CoAgCu [P3m1], Fe substituting for Co, 1 in 9 | DFT (PBEsol) (remark: not the ground state) | unit-cell edge length a 2.640 Å | lattice parameter c 6.476 Å | mean dopant–neighbour distance over the 12 closest atoms 2.640 Å | relative change in mean atomic volume 0.312 %
monoclinic SnGeSeTe [P2₁/m] | rev-vdW-DF2 | unit-cell edge length a 4.743 Å | b 4.149 Å | lattice parameter c 11.44 Å | volumetric mass density 5.871 g cm⁻³ | mean nearest-neighbour distance 2.732 Å | conventional unit-cell parameter β 90.52 degrees
InGaAl2O6 [P-3m1], Ti substituting for Al, 1 in 8 | DFT (PBEsol) | unit-cell edge length a 3.187 Å | lattice parameter c 11.88 Å | mean dopant–neighbour distance over the 5 closest atoms 1.926 Å | relative change in mean atomic volume 1.854 %
trigonal AgInS₂ (AIS) [P3m1], silicon dopant on an indium site (Si_In), 1 in 9 | DFT (PBEsol) | unit-cell edge length a 4.074 Å | lattice parameter c 6.622 Å | mean dopant–neighbour distance over the 4 closest atoms 2.196 Å | relative change in mean atomic volume -1.326 %
ThNi2P2 [P4/nmm] | r2SCAN meta-GGA | unit-cell edge length a 4.107 Å | lattice parameter c 8.957 Å; vs experimental value: a = 4.085, c = 9.08 Å (Guinier X-ray powder diffraction)
triclinic Hf₄S₇O [P1], chlorine dopant on a sulfur site (Cl_S) (site 2 of 7), 7.14% Cl | DFT (PBEsol) | unit-cell edge length a 5.968 Å | b 6.021 Å | lattice parameter c 6.333 Å | mean dopant–neighbour distance over the 3 closest atoms 2.637 Å | relative change in mean atomic volume -0.064 %
orthorhombic Co₃FeB₂ [Fmm2], ruthenium dopant on an iron site (Ru_Fe), 1 in 6 | DFT (PBE) | unit-cell edge length a 4.260 Å | b 7.135 Å | lattice parameter c 7.038 Å | mean dopant–neighbour distance over the 15 closest atoms 2.513 Å | relative change in mean atomic volume 1.109 %
orthorhombic NbTaP₂ [Imm2], hafnium dopant on a niobium site (Hf_Nb), under -2% of biaxial strain in the (001) plane ({001} on the underlying tetragonal axes), 11.1% Hf | DFT (PBE) | unit-cell edge length a 3.265 Å | b 3.280 Å | lattice parameter c 11.74 Å | mean dopant–neighbour distance over the 6 closest atoms 2.560 Å | relative change in mean atomic volume 0.540 %
Al6AsP2Sb3 [Cm] | DFT (PBE) | unit-cell edge length a 7.215 Å | b 12.52 Å | lattice parameter c 7.244 Å
CsCl-type cobalt monosilicide, ruthenium dopant on a cobalt site (Ru_Co), 1 in 16 | DFT (PBE) | unit-cell edge length a 2.797 Å | mean dopant–neighbour distance over the 8 closest atoms 2.478 Å | relative change in mean atomic volume 1.364 %
trigonal Nb₂C (niobium subcarbide) [P3̄m1], vanadium dopant on a niobium site, 1 in 18 | DFT (PBE) | unit-cell edge length a 3.122 Å | lattice parameter c 4.969 Å | mean dopant–neighbour distance over the 3 closest atoms 2.098 Å | relative change in mean atomic volume -1.119 %
rhombohedral AlGaIn₂P₄ [R3m], mercury dopant on an aluminum site (Hg_Al), 1 in 4 | DFT (PBE) | unit-cell edge length a 4.061 Å | lattice parameter c 40.09 Å | mean dopant–neighbour distance over the 4 closest atoms 2.562 Å | relative change in mean atomic volume 1.250 %